According to r2SCAN+rVV10, SnGe4Te4Se (R3m) has a bulk modulus K of 38 GPa. At the the study of doping limits (r2SCAN, against HSE06's band edges) level, strontium azide (Sr(N3)2) (Fddd, no. 70) shows an n-type dopability limit below the conduction-band minimum (CBM) of -0.11 eV and a lowest Fermi level attainable by p-type doping, referenced to the VBM of 2.77 eV. At the r2SCAN, averaged at 300 K, over all directions level, CuMg2InS4 (I-42m, no. 121) shows an average hole effective mass of 2.23 m_0. According to derived from HSE06, and from the study of self-trapping (r2SCAN, with the carrier's self-interaction removed), with any spin-orbit correction, Sn6GeO8 (P63mc, no. 186) has a calculated conduction band minimum relative to the small hole polaron level, with any spin-orbit correction to E_g of 1.73 eV. At the r2SCAN+rVV10 level, matlockite-type bismuth oxide bromide shows a self-trapped hole level depth of 1.21 eV and a self-trapping energy E_ST of a hole of 0.26 eV. At the DFT-r2SCAN level, Ga5Ge (Cmmm, no. 65) shows a magnetic moment per atom of 0.00 Bohr magnetons per atom. According to G0W0@r2SCAN, LiSi2N3 (Cmc21) has a calculated fundamental band gap from G₀W₀ of 7.43 eV. Experimentally, LiSi2N3 (Cmc21) has an optical gap of 6.4 eV (the energy of exciton creation, at an unstated temperature, by diffuse reflectance). According to r2SCAN+U+rVV10, vanadium dioxide(M1) (P21/c, no. 14) has a shear elastic modulus of 102 GPa and an elastic modulus of 266 GPa. At the DFT-r2SCAN level, Pd7Ag6 (R-3m, no. 166) shows a formation enthalpy of 0.02 eV atom⁻¹. At the DFT-r2SCAN level, the (11-23) surface of Sc2Ni3Ir (R-3m, no. 166) (spin-paired calculation) shows a surface energy per unit area of 2.11 J/m^2. According to DFT-r2SCAN, Y5Cu2 (C2/c, no. 15) has a magnetic moment per atom of 0.00 Bohr magnetons per atom. According to DFT-r2SCAN, the (221) surface of Fe2Ni5Ga (Cmmm, no. 65) has a surface energy per unit area of 1.88 J/m^2.